Calculated properties

formula	space group	case	theory	remark	result	experiment
hexagonal CrTe	-	-1% equibiaxial strain in (0001)	PBE	not the ground state	volume 22.2 Å³/atom	unstrained CrTe (P63/mmc): volume = 21.31 Å³/atom (diffraction)
PbSe	-	sheet, +1% biaxial strain in its plane	PBEsol	-	electron effective mass 0.12 m_e	-
WC-type TaN	-	-	MS2	-	density of states within about 0.2 eV of the Fermi level 0.030 states/eV per atom	-
Tm2Fe3RuGe4	P-4m2	-	PBE	-	volume 16.4 Å³/atom	-
S2Te2VW	P3m1, no. 156	-	PBE	doubtful: it includes the strain energy of another functional's geometry	formation energy -0.47 eV/atom	-
TaRuS$_{4}$	#14	-	PBEsol	-	density of states within about 0.4 eV of the Fermi level 0.479 states/eV per atom	-
FeIr$_{2}$NbO$_{8}$	#44	-	LAK	-	magnetic moment 0.01 μB/atom	-
Be$_{3}$Cd$_{2}$Zn$_{2}$S$_{7}$	#160	using the Be$_{3}$Cd$_{2}$Zn$_{2}$Se$_{7}$ cell parameters	r2SCAN	-	calculated band gap 2.07 eV	-